DFT results

MACE-MPA-0 (machine-learned potential) gives PbSnSTe [R3m] ((0001) in-plane biaxial strain of -0.5%) a V/N of 30.5 Å³ per atom. GGA-PBEsol gives Heusler ScAg2In a density of states within about 0.2 eV of the Fermi energy of 0.384 states/eV per atom, a mean Fermi velocity ⟨v_F⟩ of 6.240 10⁵ m/s, a free-carrier plasma energy averaged over all directions of 4.670 eV and a direction-averaged resistivity scaling figure of merit (ρ_0λ) of 14.56 10⁻¹⁶ Ω m². r²SCAN+D3(BJ) predicts that Zr2Se3Te [P3m1] has a formation energy of -1.29 eV atom⁻¹. GGA-PBE gives Ca2WMoO8 [C2] (uniaxially strained by -2.4% along [010]) a maximum first-shell bond length around tungsten of 1.893 Å and a mean transverse normal strain of 0.682 %. PBE+U gives a sheet of NiCl2 (-1.2% biaxial strain in its plane) a net magnetic moment μ of 0.67 Bohr magnetons per atom. GGA-PBE gives ZrSn3S7Te [R3m] a formation energy of -0.56 eV atom⁻¹. When unstrained RbAuSe (Cmcm) is measured, the volume is 31.76 Å³/atom (diffraction). GGA-PBEsol gives RbAuSe [Cmcm] ((001) in-plane biaxial strain of +3%) a V/N of 33.1 Å³ per atom. GGA-PBE gives TaBiP2O10 [Pm] a V/N of 13.8 Å³ per atom. GGA-PBE gives YGaAl2O6 [R32] a formation energy of -2.75 eV atom⁻¹. As measured, KCl (Fm-3m) has a band gap of 8.4 eV (rocksalt). B3PW91 gives B1 KCl a calculated electronic band gap of 6.93 eV. r²SCAN+rVV10 gives Sn2Ge2SSe3 [Pm] ((001) in-plane biaxial strain of +3%) a harmonic average of the effective mass of holes over crystal directions of 0.532 m₀, an elastic strain energy of 10.37 meV per atom and a mean biaxial stress (tension positive) of 2.058 GPa. PET-OMat-S (machine-learned potential) predicts that RuCoNi2Si8 [P4/mmm] has a G_VRH of 48.47 GPa, a Hill Young's modulus E_H of 132.0 GPa, a c11 of 200.8 GPa, a c12 of 139.5 GPa, a c13 of 135.9 GPa and a c33 of 202.6 GPa. LDA predicts that Zn4SSe3 [P4/mmm] (remark: doubtful: it includes the strain energy of another functional's geometry) has a formation energy of -0.47 eV atom⁻¹. GGA-PBEsol gives a 2D sheet of WVSe2Te2 (uniaxial strain of +6% parallel to the shortest primitive vector, no Poisson relaxation) (remark: doubtful) a maximum first-shell bond length around tungsten of 2.843 Å. PET-OMat-S+D3(BJ) (machine-learned potential) predicts that Li6S2HBr [C2] has a formation energy of -1.18 eV atom⁻¹. HSE06@PBE predicts that a 2D sheet of Ge2SSe (under an in-plane biaxial strain of +2.4%) has a calculated electronic band gap of 1.95 eV. PET-MAD-S 1.6 (machine-learned potential) predicts that TiPtSi2 [Pmn21] (+1% biaxial strain in the (001) plane) has an elastic strain energy of 2.357 meV per atom and a mean biaxial stress (tension positive) of 2.398 GPa. r²SCAN predicts that HFeSe2 [Cmcm] has a net magnetic moment μ of 0.34 Bohr magnetons per atom. r²SCAN predicts that Sr2BiTaO6 [P4/mmm] has a lattice constant a of 4.237 Å, a lattice parameter c of 8.484 Å, a density of 7.208 g/cm^3 and an average nearest-neighbor distance of 2.227 Å. MACE-MPA-0 (machine-learned potential) gives IrFe2Ni [P3m1] a c44 of 52.26 GPa, a ν_VRH of 0.354, an isotropic aggregate V_P of 4.783 km/s, a v_t (polycrystal) of 2.273 km/s and a Debye temperature from elastic wave velocities of 325.7 K. GGA-PBE predicts that Ga4PAsSb2 [P1] has a lattice constant a of 7.243 Å, a unit cell dimension b of 8.379 Å, a lattice parameter c of 8.385 Å, a density of 5.024 g/cm^3 and an average nearest-neighbor distance of 2.492 Å. r²SCAN predicts that W2C [Pbcn] has a lowest zone-center optical phonon frequency (negative if imaginary) of 98.08 cm⁻¹. GGA-PBE predicts that LiCoF4 [P21/c] (uniaxially strained by -3% along [100]) (remark: not the ground state) has a maximum first-shell bond length around fluorine of 2.021 Å and a mean transverse normal strain of 0.815 %. r²SCAN+D4 predicts that Mg14CdSb [P-6m2] has a density of states within about 0.4 eV of the Fermi energy of 0.370 states/eV per atom. GGA-PBEsol predicts that CeZrNi4 [F-43m] has a lattice constant a of 6.973 Å, a density of 9.130 g/cm^3, an average nearest-neighbor distance of 2.602 Å, a minimum first-shell coordination distance d_min of Zr of 2.890 Å and a maximum first-shell bond length around zirconium of 3.020 Å. r²SCAN predicts that Ag3Zn3Ga2 [Pmm2] has a formation energy of 0.02 eV atom⁻¹. BLYP gives a 2D sheet of WVTe4 (fixed WMoTe4 cell) a density of states within about 0.2 eV of the Fermi energy of 0.545 states/eV per atom, a DOS spin polarization near E_F of -21.64 % and a highest spin magnetic moment among all atomic sites of 0.467 μB. r²SCAN predicts that CdHgSSe [P3m1] ((0001) in-plane biaxial strain of -3%) has an elastic strain energy of 14.31 meV per atom and a mean biaxial stress (tension positive) of -2.708 GPa. HSE03 predicts that a 2D sheet of In2SSeTe has a calculated electronic band gap of 0.00 eV. As measured, unstrained CdS (sphalerite, F-43m) has a band gap of 2.4 eV. HSE predicts that zinc-blende CdS [F-43m] (+1% uniaxial strain along [111]) has a calculated lowest direct band-gap energy E_dir of 1.722 eV. GGA-PBEsol predicts that Zr3AlC2 [P63/mmc] (fixed Ta3AlC2 cell) has an average nearest-neighbor distance of 2.279 Å and a first-shell ⟨d⟩ at the Zr site of 2.198 Å. revPBE+D3(BJ) gives AlCl3 [C2/m] ((001) in-plane biaxial strain of +2%) an elastic strain energy of 5.366 meV per atom and a mean biaxial stress (tension positive) of 1.924 GPa.